Calculated properties

* 2H-TaSe2 in P63/mmc, (0001) surface, slab: large: the study of adsorption in BEEF-vdW (on RPBE's structures) standard deviation σ_BEEF of the binding energy of adsorbed OOH 0.20 eV
* NaCuO2 in C2/m: DFT (PBEsol) ΔHf -1.01 eV per atom
* bismuth manganese telluride (Bi10MnTe7) in P3m1: r2SCAN+rVV10 density 8.28 g/cm^3, decomposition energy (negative if stable) 17 meV atom⁻¹, crystal binding energy relative to isolated atoms 2.78 eV per atom, density of states at the Fermi energy 0.03 per eV per atom
* beryllium zirconium nitride (Be4ZrN4) in Pnma: DFT (r2SCAN) density 3.90 g/cm^3, crystal binding energy relative to isolated atoms 5.69 eV per atom
* Ag in Fm-3m, (111) surface: RPA, on RPBE's structures adsorption energy of CO in the random phase approximation 0.05 eV
* monosodium phosphoramidate in R-3: hybrid DFT (HSE06) calculated Eg 6.57 eV
* radium hafnium nitride (Ra3Hf8N12) in P-3m1: DFT (r2SCAN) ΔHf -1.61 eV per atom
* Cd2S2Se3Zn3 in Cmc21: DFT (r2SCAN) magnetization M 0.00 Bohr magnetons per atom
* As2Cs10S3 in P4/mmm: HSE06+D3 ΔHf -0.81 eV per atom
* titanium nitride (Ti33N40) in P4/m: OFR2 ΔHf -1.77 eV per atom
* Co-Pt compound CoPt in P63/mmc: DFT (r2SCAN) density 15.73 g/cm^3, decomposition energy (negative if stable) 51 meV atom⁻¹, density of states at the Fermi energy 0.72 per eV per atom; vs observed: CoPt (P4/mmm): density = 15.7 g/cm³ (permanent-magnet alloy, 76.7 wt% Pt)
* AsOYZn in P4/nmm: hybrid DFT (HSE06) calculated minimum direct energy gap 1.81 eV, calculated fundamental gap including spin–orbit effects 1.70 eV; vs observed: band gap = 1.9 eV (optical)
* Hf6C5O in C2/m, (131) surface: DFT (r2SCAN) r²SCAN adsorption energy E_ads of molecularly adsorbed CH4 -0.15 eV
* OsPSb in P21/c: r2SCAN+rVV10 atomic volume 17.9 Å³ per atom
* Ti-Ru-Pd compound Ti2RuPd2 in I4/mmm, (001)-oriented surface: DFT (r2SCAN) surface energy γ 1.80 J/m²
* Li2Cu8Mg2As4S13 in I222: DFT (r2SCAN) shear modulus of elasticity 21 GPa, Young's modulus 56 GPa
* KSbTe2Y2 in P-3m1: r2SCAN+rVV10 magnetization M 0.00 Bohr magnetons per atom
* Li4Ca2FeSiO8 in P-42m: r2SCAN+U (remark: the magnetic order is undecided) maximum magnetic moment on an individual atom 3.14 μB, magnetic polarization J 0.28 T, energy by which FM order is favored over the best competing order 0.0 meV per magnetic atom
* barium indium bismuth fluoride (Ba2InBi2F) in P212121: hybrid DFT (HSE06) calculated minimum direct energy gap 1.06 eV, calculated fundamental gap including spin–orbit effects 0.50 eV
* barium metavanadate in Pbcn: hybrid DFT (HSE06) calculated Eg 3.87 eV
* SrCa2GeI2 in F222: r2SCAN+rVV10 incompressibility 27 GPa
* Li6Ca3MgP2N8 in P1, (110) surface: DFT (r2SCAN) surface energy γ 1.07 J/m²
* Co-Zr-In compound Co2ZrIn in Fm-3m, (110)-oriented surface: DFT (r2SCAN) (remark: on (110), nearest to Co and Zr) r2SCAN activation energy for dissociation of adsorbed NH3 0.83 eV, r2SCAN TS energy for NH3 dissociation relative to the gas-phase molecule and clean surface -0.33 eV
* CsAlSi in P4/nmm: DFT (r2SCAN) shear modulus of elasticity 15 GPa, Young's modulus 34 GPa